ordered Sc0.25Al0.75N (P-43m, cubic) was studied in LAK, where its energy of formation equals -1.54 eV/atom. Experiment gives TiPt (Pm-3m) a volume of 16.26 Å³/atom (diffraction). B2 TiPt (Pm-3m) was studied in PBE, where its volume equals 16.1 Å³/atom. Within SevenNet-0 (machine-learned potential), HfNbO4 (I41/amd) is found to have a bulk modulus of 219 GPa. TiHf2Se4Te2 (P3m1, trigonal) was studied in r2SCAN+D3(BJ), where its density of states within about 0.2 eV of the Fermi level equals 0.259 states/eV per atom. Within RPBE, ordered Cd0.25Zn0.75 (Pmm2, orthorhombic) is found to have a density of states within about 0.2 eV of the Fermi level of 0.266 states/eV per atom and a mean Fermi velocity of 10.97 10⁵ m/s. Ta2AlLaS8 (Cm, monoclinic) ((001) biaxial strain, ε = -2%) was studied in PET-OMat-S (machine-learned potential), where its volume equals 23.6 Å³/atom. Ge3Hf3N8 (P-6, hexagonal) was studied in PBEsol, where its mean electron mass equals 0.33 m_e. Within PET-OMat-S (machine-learned potential), a two-dimensional crystal of vanadium disulfide (+0.75% uniaxial strain along the shortest lattice vector) is found to have an energy relative to the unstrained cell of 0.413 meV/atom and a uniaxial stress, positive in tension of 0.585 N/m. Within PBE+D3(BJ), Ba2OS (R-3m, rhombohedral) ((0001) biaxial strain, ε = -1%) is found to have a volume of 26.6 Å³/atom. Experimentally, CdTe (F-43m) at ambient pressure has a volume of 34.01 Å³/atom (diffraction). hexagonal cadmium telluride (at a pressure of 1 GPa) was studied in WC, where its volume equals 33.7 Å³/atom. Within MACE-MPA-0 (machine-learned potential), V2HfCN2 (P3m1) is found to have a bulk modulus of 266 GPa. Within PBE, ordered Zr0.25Ti0.75Si0.75Ge0.25 (Pm, monoclinic) ((001) biaxial strain, ε = +0.8%) is found to have a density of states within about 0.2 eV of the Fermi level of 0.307 states/eV per atom, an energy relative to the unstrained cell of 1.625 meV/atom and a mean in-plane stress, positive in tension of 2.018 GPa. Within PBE, In3SbSeTe5 (Cm, monoclinic) is found to have a volume of 33.9 Å³/atom. Experiment gives unstrained WO3 (P21/c) a smallest direct gap of 3.5 eV (direct optical gap, photoelectrochemical). WO3 (P4/nmm) (-1% biaxial strain in the (110) plane) was studied in PBE, where its computed smallest direct gap equals 0.661 eV. PbGeCSi (Pm) (+1.5% biaxial strain in the (001) plane, other dimensions held) was studied in PBEsol, where its computed band gap equals 0.00 eV. Ag3Mn (Pmm2, orthorhombic) was studied in PBE, where its volume equals 17.2 Å³/atom. Mn2NF (R-3m, rhombohedral) was studied in PBEsol (remark: not the ground state), where its net moment equals 0.96 μB/atom. As measured, Cu (Fm-3m) at ambient pressure has a volume of 11.50 Å³/atom (diffraction). copper (Fm-3m, cubic) (at a pressure of 12 GPa) was studied in LAK, where its volume equals 11.3 Å³/atom. Within PET-OMAD-S (machine-learned potential), In5N2P2As (I-4m2, tetragonal) (remark: without LO-TO splitting) is found to have a top optical phonon of 437 cm-1. Within HSE06, a two-dimensional crystal of yttrium chloride is found to have an ionization energy of 9.37 eV. Within PBEsol, Al2CuB6 (R-3m, rhombohedral) is found to have a density of states within about 0.2 eV of the Fermi level of 0.161 states/eV per atom. Zr2PbSnO6 (Pmm2, orthorhombic) (+1.5% axial strain in the [010] direction) was studied in PBE, where its computed smallest direct gap equals 1.849 eV. Within r2SCAN+rVV10, CdCu2SiTe4 (I-42m, tetragonal) is found to have a computed smallest direct gap of 0.600 eV. NiLiH2 (P4/mmm, tetragonal) (at a pressure of 10 GPa) was studied in LDA, where its density of states within about 0.2 eV of the Fermi level equals 0.163 states/eV per atom and its mean Fermi velocity equals 7.554 10⁵ m/s. In the lab, InTe (P63/mmc) shows a band gap of 1.8 eV (film, 2 layers, scanning tunnelling spectroscopy). indium monotelluride (P63/mmc, hexagonal) was studied in HSE06@PBE, where its computed band gap equals 0.71 eV. HfFe4Al8 (I4/mmm) was studied in PBE, where its lattice constant a equals 8.567 Å and its lattice constant c equals 4.971 Å. Within LAK, CaLi2I4 (P-42m, tetragonal) is found to have a computed band gap of 4.47 eV. NbSi2C3 (P3m1, trigonal) was studied in r2SCAN+rVV10, where its computed band gap equals 0.00 eV. Experimentally, SnFe3 (P63/mmc) has an ordered moment of 2.27 μB (single crystal, for Fe, 2 K, SQUID saturation magnetisation per Fe). SnFe3 (Pm-3m, cubic) was studied in PW91, where its density of states within about 0.2 eV of the Fermi level equals 0.799 states/eV per atom, its mean Fermi velocity equals 2.877 10⁵ m/s, its spin polarisation near the Fermi level equals -22.82 % and its largest spin moment on one atom equals 2.323 μB. Within PBEsol, Mn3WP2As2 (Pm) (+1.2% biaxial strain in the (001) plane) is found to have a longest distance from As to its first shell of neighbours of 2.780 Å and a strain normal to the (001) plane of -0.959 %. Zn3Ga (Immm) was studied in PBE, where its volume equals 16.5 Å³/atom. Within LDA, GePbC2 (P-6m2, hexagonal) is found to have a bulk modulus of 73 GPa.